DFT results

Task: estimate the DFT-PBEsol result for Ni8In2Bi in P4/mmm.
Answer: D(E) averaged from about 0.4 eV below to about 0.4 eV above E_F 1.041 states/eV per atom

Task: estimate the SevenNet-l3i5 (machine-learned potential) result for BeAg2SiTe2Se2 in C2.
Answer: shear modulus (VRH average) 14.74 GPa, polycrystalline Young's modulus (Hill) 39.72 GPa, highest zone-center phonon frequency of the computed cell 471.7 cm-1, enthalpy of mixing ΔH_mix from the I-4 end members BeAg2SiTe4 and BeAg2SiSe4 11.3 meV/atom, ν (Hill average) 0.347 and longitudinal wave speed c_L in a polycrystal 3.444 km s⁻¹

Q: What does DFT-PBEsol give for orthorhombic Rb2LiVS4 in Fddd?
A: The volume per atom is 27.0 Å3/atom.
In experiments on it, the volume is 27.53 Å³/atom (diffraction).

Q: What does r2SCAN+SOC give for neutral titanium on the aluminum site (next to 4 Al, 4 Nb and 4 Ti) in orthorhombic Ti2NbRuAl4 in Pmmm (32-atom cell)?
A: The D(E) averaged from about 0.4 eV below to about 0.4 eV above E_F is 0.638 states/eV per atom.

Q: What does WC give for the rhombohedral ordered Mg1.5Zn1.5La (11-20) surface in R3m (12.5 Å film)?
A: The work function Φ is 2.73 eV.

Q: What does rev-vdW-DF2 give for HfSn2S2Te4 in Cm?
A: The volume per atom is 29.0 Å3/atom.

Task: estimate the DFT-PBEsol result for trigonal KMnVF6 in P312.
Answer: maximum spin magnetic moment on a single atom 4.319 μB

Task: estimate the r2SCANh result for a neutral missing tin atom in trigonal SrSn2Se3 in P-3m1 (24-atom cell).
Answer: computed largest gap near E_F 0.635 eV and computed E_LUMO − E_HOMO 0.508 eV

Task: estimate the PET-MAD-S 1.6 (machine-learned potential) result for CSi4 in Imm2.
Answer: E_form 0.15 eV/atom

Q: What does PBEsol+DMFT give for the (10-10) surface of NiPbF6 in R-3 (6.0 Å film)?
A: The computed band gap is 3.14 eV.

Q: What does PBEsol+D3(BJ) give for Zn substituting for Cu in AgCuInGaSe4 in I-4 (1 in 4) (remark: doubtful: it includes the strain energy of another functional's geometry)?
A: The ΔE_sub is -0.03 eV.

Task: estimate the MACE-MPA-0 (machine-learned potential) result for tetragonal Fe5AlSi4 in P4/mmm.
Answer: volume per atom 10.4 Å3/atom